Computed values

crystal & symmetry & case & experiment & functional & remark & result \\
\hline
tetragonal Ti2CO2 & I-4m2 & at 4 GPa & - & MACE-MPA-0 (machine-learned potential) & doubtful: it relaxed to a cell whose proportions differ from the given one's by over 8% & cell volume per atom 11.8 A^3/atom \\
cubic Laves phase CaIr2 & - & - & - & TPSS & - & density of states N(E) averaged over approximately EF ± 0.2 eV 0.928 states/eV per atom \\
CdI2-type iron dibromide & - & +2% uniaxial strain along [11-20], other dimensions held & unstrained FeBr2 (P-3m1): saturation moment per atom = 1.416 μB (in a saturating field, 4.2 K, magnetization above the metamagnetic transition at 3.15 T) & DFT-LDA & - & magnetic moment 1.33 Bohr magnetons per atom \\
monoclinic Sn3Ge4SeTe6 & Cm & - & - & r2SCAN meta-GGA & - & lattice parameter a 7.851 Å; cell parameter along the b axis 4.280 Å; c-axis length 24.86 Å; mass density 5.993 g/cm³; mean distance to the closest neighbouring atom 2.841 Å; β angle of the conventional unit cell 98.38 ° \\
rhombohedral cesium mercury cadmium telluride Cs4HgCdTe2 & R-3m & - & - & r2SCAN+rVV10 & doubtful: it includes the strain energy of another functional's geometry & ΔEf -0.84 eV per atom \\
trigonal Al4Se3S & P3m1 & - & - & PBE0@PBE & - & calculated lowest direct bandgap 3.764 eV \\
YGaN2 & R-3m & - & - & DFT (PBE) & - & electron effective mass m* 0.42 m_0 \\
tetragonal sodium manganese phosphide NaMnP & P4/nmm & -1.5% biaxial strain in the (100) plane, other dimensions held & - & DFT (PBEsol) & - & mean distance to the closest neighbouring atom 2.456 Å; shortest center-to-vertex distance in the Na coordination polyhedron 2.850 Å; longest Na bond length in the first coordination shell 3.255 Å \\